Formula, Space group, Case, Functional, Remark, Result, measured
Tm₅Al₂Ge, Fmmm, -, r2SCAN meta-GGA, 4f levels left out, calculated Eg 0.00 eV, -
Y2Te3, P-3m1, -, r2SCAN+rVV10, -, atomic volume 35.1 Å^3/atom, -
Ba₂La₃Sb₃As, P6₃/mcm, -, r2SCAN meta-GGA, -, density ρ 6.03 g/cm3; decomposition energy (negative if stable) 80 meV/atom; cohesive energy 4.32 eV atom⁻¹; DOS(EF) 0.74 per eV per atom, -
ScPtSn, P6̄2c, -, DFT (PBE), -, formation energy -1.00 eV atom⁻¹, -
GdMnB₂, Pnma, -, r2SCAN meta-GGA, -, atomic volume 12.6 Å^3/atom, -
CuMgNi₃O₅, C2/m, -, r2SCAN meta-GGA, -, density ρ 6.21 g/cm3; cohesive energy 4.79 eV atom⁻¹, -
ScHfCN, R-3m, -, r2SCAN meta-GGA, -, magnetic moment per atom 0.00 μ_B/atom, -
KBiS₂, R3̄m, -, G0W0 with spin-orbit coupling, -, calculated Eg 1.77 eV, "optical gap = 1.55 eV (at room temperature, by diffuse reflectance, on a powder)"
MnTe₂, Pnnm, -, r2SCAN+rVV10, -, maximum spin polarization of the current over all directions 29 %; maximum altermagnetic spin splitting 0.53 eV; average altermagnetic (AM) splitting of opposite-spin bands 0.087 eV; energy by which the lowest altermagnetic ordering is favored over its best non-AM competitor 35.5 meV per magnetic atom, -
Na₂C₂O₅, P2₁, -, DFT (PBEsol), -, magnetic moment per atom 0.00 μ_B/atom, -
GdB4, P4/mbm, -, r2SCAN meta-GGA, -, atomic volume 10.3 Å^3/atom, -
LaAu₂, Imma, -, DFT (PBE), -, density ρ 12.04 g/cm3; decomposition energy (negative if stable) -62 meV/atom; cohesive energy 4.26 eV atom⁻¹; DOS(EF) 0.80 per eV per atom, -
Ag₂YBiS₄, Imma, -, r2SCAN meta-GGA, -, magnetic moment per atom 0.00 μ_B/atom, -
MgTiF₆, Fm3̄m, -, DFT (PBE), -, magnetic moment per atom 0.00 μ_B/atom, -
Be4B, P4/nmm, -, r2SCAN meta-GGA, -, density ρ 1.98 g/cm3; cohesive energy 4.29 eV atom⁻¹; DOS(EF) 0.087 per eV per atom, "density = 1.94 g/cm³ (tetragonal, theoretical density)"
Li₂WO₄·H₂O, P2/c, -, r2SCAN+rVV10, -, magnetic moment per atom 0.00 μ_B/atom, -
SnMoO₄, P2/c, no spin, r2SCAN meta-GGA, -, calculated smallest direct gap 1.69 eV, -
RbLaCdTe₃, Cmcm, -, r2SCAN+rVV10, -, energy released on O₂ uptake 7.19 eV per molecule; relative mass taken up as O₂ in the first step 0.7 %, -
Ba₃Pb₅, Cmcm, -, r2SCAN meta-GGA, -, atomic volume 37.4 Å^3/atom, volume = 35.91 Å³/atom (diffraction)
BaCu2O3, P41212, -, r2SCAN meta-GGA, -, density ρ 6.21 g/cm3; decomposition energy (negative if stable) 36 meV/atom; cohesive energy 4.52 eV atom⁻¹, -
SrPbO₂, C2/c, -, r2SCAN meta-GGA, -, magnetic moment per atom 0.00 μ_B/atom, -
Sr₇NbSi₂N₉, P2₁/m, -, the Wannier-Mott model (on r2SCAN's masses and permittivity), by the Wannier-Mott model, calculated electron–hole binding energy counted in the optical gap E_opt 0.20 eV, -
MnSbOF₅, P1, -, r2SCAN+U, -, calculated Eg 2.22 eV, -
Cs₂CaF₄, I4/mmm, -, HSE06 hybrid DFT, -, calculated Eg 8.19 eV, -